Calculated properties

PtCo [P63/mmc, No. 194] was studied in LDA, where its magnetic moment equals 1.07 Bohr magnetons per atom. Experiment gives PtCo (CuAu type, P4/mmm) a saturation moment per atom of 1 μB (0 K, ordered state).

TiVO4 [I-4m2] (started as Pmn21) was studied in PBEsol, where its magnetic moment equals 0.16 Bohr magnetons per atom.

Ta3CrV2C6 [C2/m, No. 12] ((100) in-plane biaxial strain of +2.4%, no out-of-plane cell relaxation) was studied in PBEsol, where its magnetic moment equals 0.13 Bohr magnetons per atom.

Cu4Ni3 [I4/mmm, No. 139] (P = 16 GPa) was studied in WC, where its magnetic moment equals 0.10 Bohr magnetons per atom.

orthorhombic dicobalt silicide was studied in SCAN, where its magnetic moment equals 0.48 Bohr magnetons per atom.

Ti7FeRb3O17 [Cm, No. 8] was studied in PBE+U, where its magnetic moment equals 0.18 Bohr magnetons per atom.

Within LDA, CeRhCd2In3 [P-4m2] is found to have a magnetic moment of 0.10 Bohr magnetons per atom.

Co3Te4 [Fd-3m, No. 227] ((001) biaxial strain, ε = +3%) was studied in PBEsol, where its magnetic moment equals 0.00 Bohr magnetons per atom.

Within PBEsol, MnCr3Si4 [R3, No. 146] ((0001) biaxial strain, ε = +1.6%) (remark: doubtful) is found to have a magnetic moment of 0.29 Bohr magnetons per atom.

Within LDA, Ni3Au [Imm2] (+1.5% biaxial strain in the (010) plane, other dimensions held) is found to have a magnetic moment of 0.40 Bohr magnetons per atom. In experiments on unstrained Ni0.75Au0.25 (alloy, Fm-3m), the saturation moment per atom is 0.32 μB (quenched solid solution, from saturation magnetisation extrapolated to 0 K).

Within LDA (VWN), CdCl2-type NiCl2 [R-3m] is found to have a magnetic moment of 0.67 Bohr magnetons per atom.

PdCo2Fe [P4mm, No. 99] was studied in r2SCAN, where its magnetic moment equals 1.82 Bohr magnetons per atom.

Within AM05, molybdenum ditelluride (MoTe2) [Pa-3, No. 205] is found to have a magnetic moment of 0.66 Bohr magnetons per atom.

GaMnBa3O6 [R-3c, No. 167] was studied in PBE+U, where its magnetic moment equals 0.36 Bohr magnetons per atom.

Co2CrSi [Fm-3m] was studied in TPSS, where its magnetic moment equals 1.00 Bohr magnetons per atom.

AlNi9La2 [Cmmm, No. 65] was studied in PBE, where its magnetic moment equals 0.02 Bohr magnetons per atom.

ZnHgNiCr [P4mm, No. 99] (P = 8 GPa) was studied in PBE, where its magnetic moment equals 0.88 Bohr magnetons per atom.

TiCo2Al [P4/mmm] (-1% biaxial strain in the (001) plane) was studied in PBE, where its magnetic moment equals 0.25 Bohr magnetons per atom. When unstrained TiCo2Al (Fm-3m) is measured, the saturation moment per atom is 0.1875 μB (5 K, SQUID magnetometry).

Within PBE+U, Bi2MnNiO6 [P21/c] is found to have a magnetic moment of 0.50 Bohr magnetons per atom. When Bi2MnNiO6 (C2) is measured, the saturation moment per atom is 0.4 μB (bulk).

Sr2CrVO6 [P4/mmm] was studied in PBEsol (remark: not the ground state), where its magnetic moment equals 0.18 Bohr magnetons per atom.

NiCo2Fe3 [Cmmm, No. 65] (under uniaxial strain of -1% in the [010] direction) was studied in PBE, where its magnetic moment equals 2.04 Bohr magnetons per atom.

MnLiS2 [R-3m, No. 166] ((10-10) biaxial strain, ε = -0.75%) was studied in PBE (remark: not the ground state), where its magnetic moment equals 1.00 Bohr magnetons per atom.

Mn2SeTe [R3m] (spins ferromagnetic) was studied in HSEsol, where its magnetic moment equals 2.50 Bohr magnetons per atom.

Within PBE+U, Ni4CdO7 [C2/c, No. 15] is found to have a magnetic moment of 0.00 Bohr magnetons per atom.

Co8GeP5 [Cmcm] was studied in PBE, where its magnetic moment equals 0.00 Bohr magnetons per atom.

Within LDA, GaCo4Ge3 [R3, No. 146] ((11-20) biaxial strain, ε = +1%) is found to have a magnetic moment of 0.08 Bohr magnetons per atom.

ordered VW0.5Mo0.5S4 [P-6m2, No. 187] (under uniaxial strain of +2% in the [1-100] direction) was studied in PBE, where its magnetic moment equals 0.13 Bohr magnetons per atom.

OsNaBa2O6 [Fm-3m, No. 225] was studied in HSE06, where its magnetic moment equals 0.10 Bohr magnetons per atom. In the lab, OsNaBa2O6 (Fm-3m) shows a saturation moment per atom of 0.02 μB (magnetization).

HgVLu [I4mm, No. 107] was studied in r2SCAN (remark: not the ground state), where its magnetic moment equals 1.33 Bohr magnetons per atom.

diiron carbide (Fe2C) [Pnnm, No. 58] was studied in r2SCAN, where its magnetic moment equals 1.24 Bohr magnetons per atom. Experimentally, Fe2C (ε) has a saturation moment per atom of 1.15 μB.

KLaCrO4 [I4mm] was studied in PBE, where its magnetic moment equals 0.29 Bohr magnetons per atom.

VSn3S8 [R-3m] was studied in r2SCAN, where its magnetic moment equals 0.08 Bohr magnetons per atom.